We ran PBEsol on argutite (germanium dioxide) and found that its computed electronic band gap is 1.2 eV. When it is measured, the band gap is 4.68 eV (rutile, 10 K, optical absorption). When NbMoSe4 (Pmma) (at 2 GPa) is calculated with r²SCAN+rVV10, the atomic volume is 20 A^3/atom. When MoN3Ta2 (P-6m2, no. 187) (under 4 GPa pressure) is calculated with r2SCAN (remark: doubtful: the average over energy may be far from the value at the Fermi level itself, and can even change the other way), the DOS near E_F (about ±0.2 eV) is 0.377 states/eV per atom. We ran RPBE on AlFeLa2O6 (P4/mmm, no. 123) (under 12 GPa pressure) and found that its net spin moment is 0.2 μB per atom. We ran PBEsol on ScIn2GaO6 (R3) (-3% biaxial strain in the (10-10) plane) and found that its atomic volume is 11 A^3/atom. When CaS6SrW2 (P4/mmm, no. 123) is calculated with MS2 (remark: doubtful), the DOS near E_F (about ±0.2 eV) is 0.306 states/eV per atom. When fcc tungsten is calculated with MEAM (force field) (remark: doubtful: the cell is unstable against strain in DFT), the K_0 is 299 GPa. Experiment gives W (Im-3m) a bulk modulus of 323 GPa (298 K). We ran PBE on CdLi2P2Zn (P-4m2, no. 115) (uniaxial [100] strain of +1%) and found that its lowest optical-branch frequency at the BZ center (negative for an imaginary mode) is 83.88 cm^-1. When CuNiO6Sr4 (Cmcm, no. 63) is calculated with r2SCAN, the largest on-site spin moment is 0.850 Bohr magnetons. When CaMgCl4 (P4/mmm) is calculated with PBE, the atomic volume is 24 A^3/atom. When Bi2Pd2SrZr (R3m, no. 160) (uniaxial [1-100] strain of +0.5%) is calculated with PBE (remark: doubtful: the gap is so narrow that the bands may be crossed or inverted), the computed direct gap E_g,dir is 0.337 eV. We ran PBE on A15 tantalum and found that its atomic volume is 19 A^3/atom. Measurements on Ta (P-421m) find a volume of 18.41 Å³/atom (diffraction). We ran GFN1-xTB (tight binding) on AsIn3P2 (P3m1, no. 156) and found that its lowest optical-branch frequency at the BZ center (negative for an imaginary mode) is 29.29 cm^-1. When bismuth dioxide (P42/mnm, no. 136) (initial structure: Imma) is calculated with r2SCAN, the calculated density is 8.656 g/cm³, the mean nearest-neighbour distance is 2.224 angstrom, the lattice parameter along the a axis is 5.111 angstrom, the unit cell dimension c is 3.539 angstrom and the smallest separation between any bismuth atom and another atom is 2.224 angstrom. When BCo4Lu (P6/mmm, no. 191) is calculated with r2SCAN (remark: doubtful), the atomic volume is 12 A^3/atom. When F6GaHgMn (P321, no. 150) is calculated with PBE+U, the atomic volume is 15 A^3/atom. When AlAs3Ga3Sb (P3m1, no. 156) is calculated with MACE-MPA-0 (machine-learned potential), the polycrystalline shear modulus in the Voigt-Reuss-Hill approximation is 27.74 GPa, the isotropic Young's modulus in the Voigt–Reuss–Hill (VRH) scheme is 71.57 GPa, the single-crystal elastic constant C11 is 92.91 GPa, the single-crystal elastic constant C12 is 41.35 GPa, the single-crystal elastic constant C13 is 29.68 GPa and the single-crystal elastic constant C33 is 125.3 GPa. When MnZn (Pm-3m, no. 221) is calculated with PBE, the net spin moment is 1.4 μB per atom. We ran r2SCAN on MnFeCoNi5 (P4/mmm) (on the lattice of MnFePtNi5) (remark: doubtful) and found that its DOS near E_F (about ±0.2 eV) is 0.632 states/eV per atom and its spin polarization near the Fermi level is -54.68 %. When a sheet of Sb2SeTe2 (+1.5% biaxial strain in its plane) is calculated with PBE+D3(BJ) (remark: doubtful), the E_vac − E_VBM is 5.0 eV. When Mn2CdZn (P4/mmm) is calculated with PET-OMat-S (machine-learned potential), the lowest optical-branch frequency at the BZ center (negative for an imaginary mode) is 98.84 cm^-1. When AlN3ScY (Amm2, no. 38) (under 8 GPa pressure) is calculated with PBE0, the computed electronic band gap is 2.2 eV. When Ag3Cu3Sn2 (Pmm2) is calculated with PBE, the ΔH_f is 0.1 eV/atom. When Nb2P3Ta (Cm, no. 8) is calculated with PBE, the ΔH_f is -1.0 eV/atom. When GaPb (R-3m, no. 166) is calculated with PET-OMAD-S (machine-learned potential), the ΔH_f is 0.1 eV/atom. We ran LDA on GePt2SiTi2 (P-4m2, no. 115) and found that its K_0 is 183 GPa. We ran LAK on N5Ti3V2 (Immm, no. 71) and found that its computed electronic band gap is 0.0 eV. We ran PBEsol+U on CrO2Sr (P4/mmm, no. 123) and found that its largest on-site spin moment is 3.550 Bohr magnetons. We ran LDA+U on TiWO5 (I4mm) (on the lattice of SnWO5) (remark: doubtful) and found that its average electron effective mass is 0.40 mₑ. When Co2MoSb4V (P-6m2, no. 187) is calculated with PW91, the computed electronic band gap is 0.0 eV. We ran PBEsol on AlCu2InTe4 (I-4, no. 82) and found that its ΔH_f is -0.2 eV/atom. When AuCoH4O4 (P-1, no. 2) is calculated with rVV10, the largest on-site spin moment is 1.386 Bohr magnetons.